{"formula": "MnFePt3Ni3", "sg": "P-4m2, No. 115", "case": "-3% biaxial strain in the (001) plane", "xc": "MACE-MPA-0 (machine-learned potential)", "V/N [Å^3/atom]": 13.0}
{"formula": "cubic germanium telluride", "sg": "Fm-3m, No. 225", "xc": "RPBE", "V/N [Å^3/atom]": 28.0, "measured": "volume = 27.16 Å³/atom (diffraction)"}
{"formula": "L12 PtCu3", "xc": "WC", "electronic density of states near the Fermi level (within about 0.2 eV) [states/eV per atom]": 0.454}
{"formula": "Hf2N (dihafnium nitride)", "sg": "P4_2/mnm, No. 136", "xc": "GGA-PBE", "V/N [Å^3/atom]": 15.5}
{"formula": "Zn2SnGeN4", "sg": "Pc, No. 7", "case": "-0.75% uniaxial strain along [001]", "xc": "PET-MAD-S 1.6 (machine-learned potential)", "strain-induced change in total energy [meV atom⁻¹]": 0.535, "σ (uniaxial, tension positive) [GPa]": -1.762}
{"formula": "La2NiZnS6", "sg": "R-3, No. 148", "case": "at 4 GPa", "xc": "GGA-PBE", "total density of states (TDOS) at EF [states/eV per atom]": 0.457}
{"formula": "C54 titanium disilicide", "case": "-0.75% uniaxial strain along [100]", "xc": "GGA-PBE", "unit cell dimension a [Å]": 4.773, "b lattice parameter [Å]": 8.267, "c [Å]": 8.597, "density [g/cm3]": 4.074, "⟨dNN⟩ [Å]": 2.545, "smallest first-neighbour distance of titanium [Å]": 2.562, "measured": "TiSi2 (Fddd): a = 4.8, b = 8.268, c = 8.552 Å (diffraction, on the paper's own axes); unstrained TiSi2 (orthorhombic, Fddd): density = 4.13 g/cm³ (X-ray density)"}
{"formula": "Al2NP", "sg": "P3m1, No. 156", "xc": "PBE+D4", "V/N [Å^3/atom]": 13.5}
{"formula": "GeBiSbSe4", "sg": "I-4m2, No. 119", "xc": "GGA-PBE", "remark": "doubtful: it includes the strain energy of another functional's geometry", "heat of formation [eV per atom]": -0.18}
{"formula": "BaSr2Hf3O9", "sg": "P4/mmm, No. 123", "xc": "r2SCAN+rVV10", "theoretical Eg (direct) [eV]": 4.564}
{"formula": "Zn2SeTe", "sg": "R3m, No. 160", "xc": "GGA-PBE", "V/N [Å^3/atom]": 26.5}
{"formula": "ZrSiC2", "sg": "P3m1, No. 156", "xc": "GLLB-SC", "hole conductivity effective mass (directional harmonic mean) [mₑ]": 2.316}
{"formula": "CoVS2Br2", "case": "sheet, +0.75% biaxial strain in its plane", "xc": "HSEsol", "theoretical energy gap [eV]": 0.00}
{"formula": "Ta2O5 (tantala)", "sg": "Cm, No. 8", "case": "+4.5% shear strain between [010] and [001]", "xc": "r²SCAN", "strain-induced change in total energy [meV atom⁻¹]": 4.962, "shearing stress [GPa]": 2.710}
{"formula": "Cd3ZnTe2Se2", "sg": "Pm", "case": "-1.5% biaxial strain in the (001) plane", "xc": "SCAN", "theoretical energy gap [eV]": 0.79}
{"formula": "ZnSiSb2", "sg": "P4/mmm", "xc": "r²SCAN", "remark": "doubtful: it includes the strain energy of another functional's geometry", "heat of formation [eV per atom]": 0.54}
{"formula": "MgZnO2", "sg": "R-3m, No. 166", "xc": "DFT-LDA", "remark": "doubtful: it includes the strain energy of another functional's geometry", "E − E(P-3m1 ordering) [meV atom⁻¹]": -12.43}
{"formula": "TeGeO4", "sg": "Cmmm", "xc": "SevenNet-0 (machine-learned potential)", "remark": "without LO-TO splitting", "highest phonon wavenumber at q = 0 (without LO–TO splitting) [1/cm]": 592}
{"formula": "GaAlSb2", "sg": "P-4m2", "xc": "MS2", "theoretical Eg (direct) [eV]": 0.903}
{"formula": "4H-silicon carbide", "case": "started as P63mc", "xc": "HSE06@PBE", "theoretical energy gap [eV]": 3.19, "measured": "band gap = 3.26 eV (4H, below 5 K)"}
{"formula": "vacancy-ordered double perovskite cesium platinum iodide", "xc": "HSE06@PBE", "theoretical energy gap [eV]": 1.27, "measured": "band gap = 1.3 eV (powder, experimental gap)"}
{"formula": "Ti3V2N5", "sg": "R-3m, No. 166", "xc": "GGA-PBEsol", "remark": "doubtful", "electronic density of states near the Fermi level (within about 0.2 eV) [states/eV per atom]": 0.499}
{"formula": "CsGaS2-mC16", "case": "+1.2% biaxial strain in the (001) plane", "xc": "GLLB-SC", "theoretical energy gap [eV]": 5.49}
{"formula": "YSc6N7", "sg": "R-3m, No. 166", "xc": "PET-OMat-S (machine-learned potential)", "heat of formation [eV per atom]": -1.92}
{"formula": "HfSiC2", "sg": "P6_3mc, No. 186", "case": "at 2.5 GPa", "xc": "GGA-PBEsol", "remark": "doubtful", "ε(0)": 18.9}
{"formula": "InGa2As3", "sg": "P6_3mc, No. 186", "xc": "SevenNet-l3i5+D3(BJ) (machine-learned potential)", "K0 [GPa]": 56}
{"formula": "antifluorite lithium selenide", "sg": "Fm-3m, No. 225", "case": "+0.5% biaxial strain in the (110) plane", "xc": "GW (G0W0 from PBE)", "theoretical energy gap [eV]": 4.51}
{"formula": "LaS2", "sg": "P4/nmm", "xc": "PET-OMat-S (machine-learned potential)", "heat of formation [eV per atom]": -1.79, "measured": "LaS2 (phase not stated): formation enthalpy = -156.7 kcal/mol (298 K)"}
{"formula": "HfZr2GeO8", "sg": "P-4m2, No. 115", "case": "at 5 GPa", "xc": "optB88-vdW", "theoretical energy gap [eV]": 1.11}
{"formula": "ZnSiCS", "sg": "P3m1", "xc": "r²SCAN", "hole conductivity effective mass (directional harmonic mean) [mₑ]": 0.565}
{"formula": "Pt3SSe5", "sg": "P3m1", "case": "-2% biaxial strain in the (0001) plane", "xc": "PBE+D3(BJ)", "V/N [Å^3/atom]": 19.1}
{"formula": "Zr2SbN2", "sg": "I4/mmm, No. 139", "case": "at 2 GPa", "xc": "r²SCAN", "electronic density of states near the Fermi level (within about 0.2 eV) [states/eV per atom]": 0.122}